First-principles data

r2SCAN run on (130)-oriented orthorhombic C1 Ga1 Hf2 Zr1 surface (space group Cmcm, No. 63) finished: work function φ = 3.94 eV
HSE06 run on tetragonal ordered CuIn0.5Ga0.5Se2 (space group I-42m, No. 121) finished: calculated smallest direct gap = 0.83 eV
r2SCAN run on hexagonal Cu4 In1 Lu1 (space group P63mc, No. 186) finished: elastic shear modulus = 57 GPa, Young's modulus E = 148 GPa
r²SCAN, from the Fermi surface run on tetragonal Ba4 Nb9 O18 Zr1 (space group I4/mmm, No. 139) finished: ⟨ωp⟩ = 2.61 eV
HSE06 run on cubic Ag3 Ge3 P6 Sn2 (space group I-43m, No. 217) finished: calculated band gap = 0.50 eV
HSE06+D3 run on tetragonal ordered CuIn0.5Ga0.5Te2 (space group I-4, No. 82) finished: average volume per atom = 27.6 Å³ per atom
r²SCAN+rVV10 run on monoclinic ordered AgAlTe1.5Se0.5 (space group C2, No. 5) finished: formation enthalpy = -0.47 eV/atom
r2SCAN run on (01-15)-oriented rhombohedral Co5 Ga1 Mn4 surface (space group R-3m, No. 166) finished: specific surface energy = 2.18 J m⁻²
G₀W₀@r²SCAN run on In2SbP (space group I-42d) finished: electron energy at the onset of rapid impact ionization from G0W0 = 4.93 eV, calculated Eg (G0W0, as used in the ionization rates) = 0.72 eV, G0W0 onset of fast hole-initiated impact ionisation = 3.8 eV, hot-electron lifetime 15 eV above the conduction band edge (G0W0) = 0.47 fs
r2SCAN run on monoclinic ordered BeSiAs1.5P0.5 (space group C2, No. 5) finished: bulk modulus B = 88 GPa
r²SCAN+rVV10 run on (301)-oriented orthorhombic Bi2 Te3 surface (space group Pnma, No. 62) finished: specific surface energy = 0.27 J m⁻²
r2SCAN run on BaNb7O9 (space group P4/mmm) finished: elastic shear modulus = 131 GPa, Young's modulus E = 328 GPa
r²SCAN+U run on monoclinic Co1 O4 P1 (space group Cc, No. 9) finished: average volume per atom = 15.5 Å³ per atom
r2SCAN run on (10-10)-oriented hexagonal In3 Ni2 Sc3 surface (space group P-62m, No. 189), no spin finished: work function φ = 4.03 eV
AMSET, without screening, in r²SCAN with spin-orbit coupling run on chalcopyrite ZnSiAs2, temperature: 300, carriers: electrons, doping: 19 finished: electron mobility at 300 K (AMSET) = 496 cm²/(V s), AMSET thermopower at n = 10¹⁹ cm⁻³ and T = 300 K = -294 uV/K, AMSET-calculated power factor (PF) at 300 K, maximised over electron concentration = 38.0 μW/(cm K²); vs experiment: electron mobility 40 cm²/(V s) (1e+09 carriers per cm³, 298 K)
r²SCANh run on MgTa2O6 (space group P42/mnm) finished: calculated band gap = 4.26 eV; vs experiment: band gap 4.28 eV (absorption edge in optical transmission)